Q: What does GFN1-xTB (tight binding) give for B7N5Sb2 (space group I-4m2)?
A: The V/N is 9 Å³/atom.

Task: estimate the r2SCAN+rVV10 result for CrB4 (space group Immm) (-1.6% biaxial strain in the (001) plane).
Answer: V/N 7 Å³/atom
As measured, unstrained CrB4 (Immm) has a volume of 7.45 Å³/atom (diffraction).

Task: estimate the TM result for MgHfPtZn (space group F-43m) (-1.5% biaxial strain in the (001) plane).
Answer: V/N 16 Å³/atom

Q: What does r²SCAN give for Mg2CdP2 (space group P3m1)?
A: The V/N is 20 Å³/atom.

Q: What does HSE06 give for ordered Al0.25In0.75O (space group Amm2)?
A: The V/N is 17 Å³/atom.

Q: What does r²SCAN give for Y2AlN3 (space group Immm) (+1.6% biaxial strain in the (010) plane)?
A: The V/N is 13 Å³/atom.

Task: estimate the r2SCAN+D3(BJ)-ATM result for Ba2SrAl2MoO9 (space group P-3m1).
Answer: V/N 12 Å³/atom

Q: What does r²SCAN give for Hf2PtAu (space group Cmmm)?
A: The V/N is 19 Å³/atom.

Q: What does MACE-MPA-0 (machine-learned potential) give for CdZnSSe (space group P3m1)?
A: The V/N is 25 Å³/atom.

Task: estimate the OFR2 result for Hf3CP2 (space group Immm).
Answer: V/N 16 Å³/atom

Task: estimate the PBEsol result for rutile SnO2 (-0.8% uniaxial strain along [110]).
Answer: V/N 12 Å³/atom
As measured, unstrained SnO2 (P42/mnm) has a volume of 11.91 Å³/atom (diffraction).

Task: estimate the r2SCAN+rVV10 result for CaInAlCl4F2 (space group C2).
Answer: V/N 24 Å³/atom